Simulation summary

Calculations on a Ti_{Sc} center in Mg₂ScTaO₆ (space group R3) (1 out of 4) with HSE06 (remark: doubtful) yield a calculated largest eigenvalue gap in the neighborhood of the Fermi level of 3.230 eV and a calculated energy of the lowest unoccupied state relative to the highest occupied state of 2.462 eV.
Calculations on a Sc_{Ti} center (site 3 of 3) in PbTi₃O₇ (space group P2₁/m) (1 out of 12) with r2SCAN (remark: doubtful: the moment doesn't fit the electron count, so bands are partly filled on this k-mesh) yield a calculated largest eigenvalue gap in the neighborhood of the Fermi level of 2.147 eV and a calculated energy of the lowest unoccupied state relative to the highest occupied state of 0.000 eV.
With PBEsol, we obtain for rocksalt strontia a calculated largest eigenvalue gap in the neighborhood of the Fermi level of 3.203 eV and a calculated energy of the lowest unoccupied state relative to the highest occupied state of 3.203 eV. Experimentally, it has a band gap of 5.77 eV.
Calculations on a Be_{Cu} center in chalcopyrite copper indium diselenide (space group I4̄2d) (with 10% beryllium) with HSE06 yield a calculated largest eigenvalue gap in the neighborhood of the Fermi level of 0.782 eV and a calculated energy of the lowest unoccupied state relative to the highest occupied state of 0.000 eV. Measurements on undoped CuInSe2 (chalcopyrite, I-42d) find a band gap of 1.0 eV (298 K).
Calculations on a neutral Cd vacancy in MgCd2Se3 (space group Imm2) (30-atom cell) with DD-PBE0 yield a calculated largest eigenvalue gap in the neighborhood of the Fermi level of 1.534 eV and a largest local spin magnetic moment μ_spin of 0.311 μ_B.
With PBEsol, we obtain for a La_{Ta} center in wolframite indium tantalate (1 out of 4) a calculated largest eigenvalue gap in the neighborhood of the Fermi level of 3.338 eV and a calculated energy of the lowest unoccupied state relative to the highest occupied state of 0.000 eV.
With HSE06+D3(BJ), we obtain for W3MoS2Se6 (space group P-6m2) a calculated largest eigenvalue gap in the neighborhood of the Fermi level of 1.052 eV and a calculated energy of the lowest unoccupied state relative to the highest occupied state of 1.052 eV.
Calculations on a Va_{O} (q = 0) center (site 2 of 3) in LiLa₂ReO₆ (space group P2₁/c) (cell size N_atoms = 40) with HSE06 yield a calculated largest eigenvalue gap in the neighborhood of the Fermi level of 1.146 eV, a calculated energy of the lowest unoccupied state relative to the highest occupied state of 1.146 eV, a net μ_spin per cell of 10 μ_B and a largest local spin magnetic moment μ_spin of 1.643 μ_B.
With HSE06, we obtain for Cd₂Zn₄SeTe₅ (space group P1) a calculated largest eigenvalue gap in the neighborhood of the Fermi level of 1.431 eV and a calculated energy of the lowest unoccupied state relative to the highest occupied state of 1.431 eV.
Calculations on Se substituting for P in Al8PAs7 (space group R3) (1 in 4) with PBEsol yield a calculated largest eigenvalue gap in the neighborhood of the Fermi level of 0.358 eV and a calculated energy of the lowest unoccupied state relative to the highest occupied state of 0.000 eV.
Calculations on a Zn_{Ga} center in CuGaSnSe₄ (space group I4̄) (1 out of 5) with r2SCAN yield a calculated largest eigenvalue gap in the neighborhood of the Fermi level of 0.833 eV and a calculated energy of the lowest unoccupied state relative to the highest occupied state of 0.000 eV. Experimentally, undoped CuGaSnSe4 (tetragonal) has a band gap of 1.42 eV.
With TASK, we obtain for a Na_{Sr} center in CsSrCO₃F (space group Amm2) (1 out of 4) a calculated largest eigenvalue gap in the neighborhood of the Fermi level of 6.910 eV and a calculated energy of the lowest unoccupied state relative to the highest occupied state of 0.117 eV.
Calculations on a Hg_{Na} center in NaBe₄As₃ (space group P4/mmm) (1 out of 8) with LDA yield a calculated largest eigenvalue gap in the neighborhood of the Fermi level of 0.225 eV and a calculated energy of the lowest unoccupied state relative to the highest occupied state of 0.000 eV.
With HSE06+D3(BJ), we obtain for an I_{Br} center in ytterbium oxybromide (space group P4/nmm) (1 out of 8) (remark: doubtful; 4f levels left out) a calculated largest eigenvalue gap in the neighborhood of the Fermi level of 5.168 eV.
With HSE06+D3(BJ), we obtain for a Zn_{Ga} center (site 1 of 3) in ordered In₀.₂₅Ga₀.₇₅S (space group R3m) (1 out of 12) a calculated largest eigenvalue gap in the neighborhood of the Fermi level of 1.704 eV and a calculated energy of the lowest unoccupied state relative to the highest occupied state of 0.000 eV.
With evGW0@r2SCAN, we obtain for CsRbAuP (space group Amm2) a calculated largest eigenvalue gap in the neighborhood of the Fermi level of 1.454 eV and a calculated energy of the lowest unoccupied state relative to the highest occupied state of 1.454 eV.
Calculations on CsTlTe (space group P3m1) with evGW0@r2SCAN yield a calculated largest eigenvalue gap in the neighborhood of the Fermi level of 3.024 eV and a calculated energy of the lowest unoccupied state relative to the highest occupied state of 3.024 eV.
With r2SCANh, we obtain for a Cu_{W} center in hexagonal tungsten(VI) oxide (space group P6/mmm) (with 11.1% copper) a calculated largest eigenvalue gap in the neighborhood of the Fermi level of 0.399 eV, a calculated energy of the lowest unoccupied state relative to the highest occupied state of 0.000 eV, a net μ_spin per cell of 5 μ_B and a largest local spin magnetic moment μ_spin of 1.210 μ_B. In the lab, WO3 (P6/mmm) shows a band gap of 2.81 eV (nanostructure, UV-vis diffuse reflectance).
With BEEF-vdW, we obtain for ilmenite nickel(II) titanate a calculated largest eigenvalue gap in the neighborhood of the Fermi level of 1.103 eV and a calculated energy of the lowest unoccupied state relative to the highest occupied state of 1.103 eV.
With HSE06, we obtain for an Y_{Zn} center (site 2 of 2) in ordered Cd₀.₅Zn₀.₅O (space group P2) (1 out of 6) a calculated largest eigenvalue gap in the neighborhood of the Fermi level of 1.360 eV and a calculated energy of the lowest unoccupied state relative to the highest occupied state of 0.000 eV.
Calculations on a neutral Ga vacancy (site 2 of 3) in Ga2AlP3 (space group P-4m2) (48-atom cell) with DD-r2SCANH (remark: doubtful: the moment doesn't fit the electron count, so bands are partly filled on this k-mesh) yield a calculated largest eigenvalue gap in the neighborhood of the Fermi level of 1.404 eV, a calculated energy of the lowest unoccupied state relative to the highest occupied state of 0.000 eV, a net μ_spin per cell of 0.750 μ_B and a largest local spin magnetic moment μ_spin of 0.115 μ_B.
Calculations on a Va_{Cl} (q = 0) center (site 2 of 2) in ordered K₀.₅Na₀.₅SnCl₃ (space group R3) (cell size N_atoms = 40) with HSE06 yield a calculated largest eigenvalue gap in the neighborhood of the Fermi level of 2.092 eV and a calculated energy of the lowest unoccupied state relative to the highest occupied state of 0.000 eV.
With HSE06, we obtain for a Va_{N} (q = 0) center (site 1 of 4) in Zn₃GaAlN₄ (space group Cc) (cell size N_atoms = 36) a calculated largest eigenvalue gap in the neighborhood of the Fermi level of 1.461 eV, a calculated energy of the lowest unoccupied state relative to the highest occupied state of 0.459 eV, a net μ_spin per cell of 1 μ_B and a largest local spin magnetic moment μ_spin of 0.104 μ_B.
Calculations on BaTa₂As₂O₁₁ (space group R3̄m) with HSE06 yield a calculated largest eigenvalue gap in the neighborhood of the Fermi level of 4.435 eV and a calculated energy of the lowest unoccupied state relative to the highest occupied state of 4.435 eV.
Calculations on 1T-TiS2 (space group P-3m1) with AK13 yield a calculated largest eigenvalue gap in the neighborhood of the Fermi level of 0.466 eV and a calculated energy of the lowest unoccupied state relative to the highest occupied state of 0.466 eV. In experiments on it, the optical gap is 0.7 eV (C6, 298 K, Ti1+xS2, x near 0).
Calculations on a Va_{S} (q = 0) center (site 1 of 3) in ordered PbS₀.₆₂₅Se₀.₃₇₅ (space group P1̄) (cell size N_atoms = 32) with HISS yield a calculated largest eigenvalue gap in the neighborhood of the Fermi level of 0.308 eV and a calculated energy of the lowest unoccupied state relative to the highest occupied state of 0.308 eV.
Calculations on a Geᵢ (q = 0) center in BaGeAs₂O₈ (space group C2/m) (cell size N_atoms = 36) with DD-r2SCANH yield a calculated largest eigenvalue gap in the neighborhood of the Fermi level of 4.974 eV and a calculated energy of the lowest unoccupied state relative to the highest occupied state of 4.974 eV.
Calculations on a Hf_{Ta} center in wolframite-type scandium tantalate (space group P2/c) (with 25% hafnium) with LDA yield a calculated largest eigenvalue gap in the neighborhood of the Fermi level of 3.974 eV and a calculated energy of the lowest unoccupied state relative to the highest occupied state of 0.000 eV.
With PBEsol, we obtain for a neutral Al vacancy (site 1 of 5) in GaAl5N6 (space group Amm2) (48-atom cell) a calculated largest eigenvalue gap in the neighborhood of the Fermi level of 2.875 eV and a calculated energy of the lowest unoccupied state relative to the highest occupied state of 0.000 eV.
Calculations on a Sb_{Sn} center in TlSnGaF₆ (space group P3) (1 out of 6) with HSE06 (remark: doubtful: the run may have ended in a false, metastable or unconverged electronic or spin state) yield a calculated largest eigenvalue gap in the neighborhood of the Fermi level of 3.829 eV and a calculated energy of the lowest unoccupied state relative to the highest occupied state of 0.000 eV.
With DSH, we obtain for a Pb_{Ga} center (site 2 of 2) in ordered In₀.₅Ga₀.₅Se (space group Pmm2) (1 out of 8) a calculated largest eigenvalue gap in the neighborhood of the Fermi level of 0.472 eV and a calculated energy of the lowest unoccupied state relative to the highest occupied state of 0.000 eV.
With HSE06, we obtain for Al₂BPAs₂ (space group P3m1) a calculated largest eigenvalue gap in the neighborhood of the Fermi level of 1.146 eV and a calculated energy of the lowest unoccupied state relative to the highest occupied state of 1.146 eV.